When rhombohedral dichromium triselenide is calculated with DFT (r2SCAN), the largest local magnetic moment (spin contribution) is 3.237 μB. When it is measured, the ordered moment is 2.6 μB (for Cr, 6.5 K, quoted from the magnetic structure study of Adachi et al.). We ran LDA (VWN) on CdCl2-type NiCl2 in R-3m (-1% biaxial strain in the (0001) plane) and found that its largest local magnetic moment (spin contribution) is 1.410 μB. Experiment gives unstrained NiCl2 (CdCl2 type, R-3m) an ordered moment of 2.11 μB (for Ni). We ran DFT (r2SCAN) on SrTlMnO4 in P212121 and found that its largest local magnetic moment (spin contribution) is 1.730 μB. When Mn2SSe in C2/m (uniaxial strain ∥ [001]: +1.6%) is calculated with DFT-PBEsol, the largest local magnetic moment (spin contribution) is 4.056 μB, the E_strain is 1.298 meV per atom and the uniaxial stress (tension positive) is 1.592 GPa.